Calculated properties

compound  space group  case  method  remark  work function [eV]  lab value
Mn2ZnAl  P4/mmm  (110) surface, 5.7 Å film  GGA-PBEsol  -  4.40  -
W2MoReSe8  -  two-dimensional (2D) nanosheet  GGA-PBEsol  -  3.73  -
Ni  -  (111) film, about 14 Å thick  LDA  -  5.50  -
SrHg  -  slab cut parallel to the (110) plane, about 8 Å thick, with Lu for the outermost Sr  GGA-PBE  -  3.39  -
BaFeCoAs2  I-4m2  (100) surface plane, 5.9 Å film  GGA-PBE  doubtful  3.60  -
WNbO4  Cmmm  (010) surface plane, 3.5 Å film  GGA-PBE  -  5.21  -
CoSn2  I4/mcm  (101) surface, 8.2 Å film  GGA-PBE  -  4.27  -
TaW3  Fm-3m  (110) surface, 6.7 Å film  GGA-PBE  -  4.81  -
TaNbRu2  P2/m  (100) surface plane, 13.5 Å film  r²SCAN  -  4.43  -
3R graphite (C)  -  two-dimensional (2D) nanosheet, 1 layer  LDA  doubtful  4.49  C (graphene, P63/mmc): work function 4.34 eV (monolayer, film)
AgAl5  P2/m  (001) surface, 20.8 Å film  LDA  -  4.18  -
RbFeMo2O8  P-3m1  (10-10) surface plane, 4.9 Å film  PBEsol+U  doubtful  4.98  -
Ba2AlAs  Amm2  (010) surface plane, 5.1 Å film  GGA-PBE  -  2.41  -
Si3C  Imm2  (110) surface plane, 16.1 Å film  LDA  -  4.58  -
Ti2AuCu  P4mm  (110) surface plane, 4.5 Å film  WC  -  4.14  -
In2CuIrSn2  R-3m  (11-20) surface, 9.0 Å film  LDA  -  4.59  -
ZrSeTe  P3m1  sheet, 1 layer  PBE+SOC  doubtful  4.86  -
AlCu  R-3m  (10-11) surface, 9.6 Å film  GGA-PBE  -  4.15  -
V2AlC MAX phase  -  (11-20) surface plane, 5.8 Å film  r²SCAN  -  3.96  -
NbSe2  -  bismuth-on-niobium substitution in a sheet, 25% Bi  r²SCAN  -  5.74  -
CoNiGe2  Pmn21  (010) surface plane, 16.0 Å film  GGA-PBE  -  4.64  -
IrCoSi2  P21  (100) surface plane, 13.7 Å film  vdW-DF  -  4.70  -
Pd2SiGe  Pmc21  (010) surface plane, 18.5 Å film  GGA-PBE  -  4.27  -
WC-type NbN  -  (11-20) surface plane, 10.3 Å film  GGA-PBEsol  -  4.13  NbN (phase not stated): work function 3.92 eV
CdI2-type PdTe2  -  (10-10) surface plane, 7.1 Å film  GGA-PBEsol  -  4.86  -
TiNbC2  R-3m  (11-20) surface plane, 7.7 Å film  r²SCAN  -  3.81  -
InGaBi2  P-4m2  (001) surface plane, 14.4 Å film  WC  -  4.15  -
AuSn4  -  slab cut parallel to the (001) plane, about 10 Å thick, with Ga for the outermost Sn  GGA-PBE  -  4.04  -
CoPdNi  P3m1  (11-20) surface plane, 3.9 Å film  vdW-DF2  -  4.55  -
Zr2Zn  I4/mmm  (100) surface plane, 6.6 Å film  LDA  -  4.09  -
GeSc2Te4  -  antimony-on-germanium substitution in a sheet, 1 in 4  GGA-PBEsol  -  4.56  -
SnGe4C  P3m1  (11-20) surface plane, 7.7 Å film  GGA-PBE  -  4.09  -